Calculated properties

When Cs3Fe2AuAl2H12 (P-1) is calculated with hybrid DFT (HSE06), the theoretical energy gap is 3.1 eV.
We ran hybrid DFT (HSE06) on rhombohedral Al10As4S9 (R3, no. 146) and found that its theoretical energy gap is 3.0 eV.
We ran hybrid DFT (HSE06) on monoclinic PtGaSnIrS2 (P21, no. 4) and found that its theoretical energy gap is 0.9 eV.
We ran hybrid DFT (HSE06) on orthorhombic RuTe2 and found that its theoretical energy gap is 1.1 eV. In experiments on RuTe2 (phase not stated), the band gap is 0.25 eV.
When trigonal CaTiSiF2 (P3m1, no. 156) is calculated with hybrid DFT (HSE06), the theoretical energy gap is 1.2 eV.
When monoclinic Ba3Ga3N5 (C2/c, no. 15) is calculated with hybrid DFT (HSE06), the theoretical energy gap is 2.6 eV.
We ran DFT-PBEsol on hexagonal HfTe (P-6m2, no. 187) and found that its theoretical energy gap is 0.0 eV.
We ran DD-r²SCANH with spin-orbit coupling on orthorhombic BeGeN2 (Pna21, no. 33) and found that its theoretical energy gap is 5.7 eV. When BeGeN2 (Pmc21) is measured, the band gap is 4.9 eV (powder, diffuse reflectance).
When hexagonal Li2O2 (P-62m, no. 189) is calculated with hybrid DFT (HSE06), the theoretical energy gap is 4.2 eV. When Li2O2 (P63/mmc) is measured, the optical gap is 3.0 eV (powder, 295 K, UV/Vis diffuse reflectance).
We ran HSEsol on rhombohedral CoAl(BO3)2 (R-3, no. 148) and found that its theoretical energy gap is 4.2 eV.
We ran r²SCAN+U on tetragonal NiAs2O4 (P42/mbc, no. 135) and found that its theoretical energy gap is 3.2 eV.
When rhombohedral Tl2CuZnScTe4 (R3m, no. 160) is calculated with DFT (r2SCAN), the theoretical energy gap is 0.3 eV.
We ran HSEsol on trigonal SnGe2Te3 (P3m1, no. 156) and found that its theoretical energy gap is 0.6 eV.
When tetragonal Li2NiSi2 (I41/amd, no. 141) is calculated with hybrid DFT (HSE06), the theoretical energy gap is 0.0 eV.
When cubic Sc2O (Pn-3m, no. 224) is calculated with r²SCAN+rVV10, the theoretical energy gap is 0.0 eV.
We ran hybrid DFT (HSE06) on triclinic ordered In0.25Ga1.75O3 (P-1, no. 2) and found that its theoretical energy gap is 3.9 eV.
When RbTe2O6 (C2/m) is calculated with hybrid DFT (HSE06), the theoretical energy gap is 2.4 eV.
We ran hybrid DFT (HSE06) on cubic KLuMg6S8 (Fm-3m, no. 225) and found that its theoretical energy gap is 3.3 eV.
We ran DFT (r2SCAN) on Gd6WO12 (R-3) and found that its theoretical energy gap is 3.3 eV.
When RbNbS2 (P-6m2) is calculated with hybrid DFT (HSE06), the theoretical energy gap is 1.0 eV.
We ran hybrid DFT (HSE06) on hexagonal SrErAl3SiO3N4 (P63mc, no. 186) (remark: 4f levels left out) and found that its theoretical energy gap is 3.6 eV.
When rhombohedral KSiB3 (R-3m, no. 166) is calculated with hybrid DFT (HSE06), the theoretical energy gap is 3.2 eV.
When cubic B4As3P (P-43m, no. 215) is calculated with G0W0 with spin-orbit coupling, the theoretical energy gap is 2.0 eV.
We ran DFT (r2SCAN) on Ti4Si2N7 (R-3m) and found that its theoretical energy gap is 0.0 eV.
We ran hybrid DFT (HSE06) on ZnSb2 (P43212) and found that its theoretical energy gap is 0.7 eV.
When cubic Sr3SnO4 (I-43m, no. 217) is calculated with hybrid DFT (HSE06), the theoretical energy gap is 2.5 eV.
We ran GW (G0W0 from r²SCAN) on trigonal B2P2O7F2 (P-3, no. 147) and found that its theoretical energy gap is 10.6 eV.
We ran hybrid DFT (HSE06) on Gd3ScO6 (Cmc21) and found that its theoretical energy gap is 5.2 eV.
When monoclinic Tl2Pb2O3 (C2/c, no. 15) is calculated with HSE06 with spin-orbit coupling, the theoretical energy gap is 1.9 eV.
We ran hybrid DFT (HSE06) on orthorhombic Ti2PoO6 (Pnma, no. 62) and found that its theoretical energy gap is 3.9 eV.
When trigonal Pt2TiO6 (P-31m, no. 162) is calculated with hybrid DFT (HSE06), the theoretical energy gap is 3.3 eV.
We ran hybrid DFT (HSE06) on rhombohedral La3Mg2Sb3O14 (R-3m, no. 166) and found that its theoretical energy gap is 4.6 eV.